[r²SCAN+D3(BJ)] Y2HfN2 (C2/m): average volume per atom = 16.5 Å³/atom
[r²SCAN+SOC] HfNb3Mo2N6 (P3m1): average volume per atom = 10.6 Å³/atom
[DFT (r2SCAN)] LiIrO2 (R-3m): average volume per atom = 9.8 Å³/atom
[r²SCANh] rock-salt tin(II) selenide (Fm-3m) (remark: doubtful: the cell's symmetry or starting geometry may have kept it from a lower structure): average volume per atom = 27.0 Å³/atom [lab value: volume = 27.27 Å³/atom (diffraction)]
[PET-OMAD-S (machine-learned potential)] rock-salt magnesium selenide (Fm-3m), under biaxial strain of -2% in the (001) plane: average volume per atom = 19.6 Å³/atom
[PET-OMat-S (machine-learned potential)] RbCeS2 (R-3m): average volume per atom = 30.3 Å³/atom [lab value: volume = 29.77 Å³/atom (293 K, diffraction)]
[AM05] RaS2 (C2/c): average volume per atom = 31.2 Å³/atom
[PET-OMat-S (machine-learned potential)] Li3TaSe4 (P-43m): average volume per atom = 31.4 Å³/atom
[DFT (LDA)] thiogallate-type cadmium aluminum sulfide: average volume per atom = 21.3 Å³/atom [lab value: volume = 22.82 Å³/atom (diffraction)]
[PET-MAD-S 1.6 (machine-learned potential)] β-elemental tin, [001] axis strained uniaxially by +1%: average volume per atom = 27.7 Å³/atom [lab value: unstrained Sn (I41/amd): volume = 27.06 Å³/atom (298 K, diffraction)]
[r²SCAN+rVV10] Hf2AuNi (Amm2): average volume per atom = 17.9 Å³/atom
[Stillinger-Weber (force field)] Zn6SSeTe4 (P3m1): average volume per atom = 26.0 Å³/atom
[MACE-MPA-0 (machine-learned potential)] ZrNbMoIr (F-43m): average volume per atom = 17.2 Å³/atom
[DFT (LDA)] AlN (F-43m), at 3 GPa: average volume per atom = 10.1 Å³/atom [lab value: AlN (P63mc) at ambient pressure: volume = 10.43 Å³/atom (diffraction)]
[DFT-PBEsol] LaSO (I4/mmm): average volume per atom = 19.9 Å³/atom [lab value: LaSO (Cmce): volume = 19.43 Å³/atom (diffraction)]
[BEEF-vdW] stannite CZGSe (I-42m): average volume per atom = 23.2 Å³/atom [lab value: volume = 21.73 Å³/atom (diffraction)]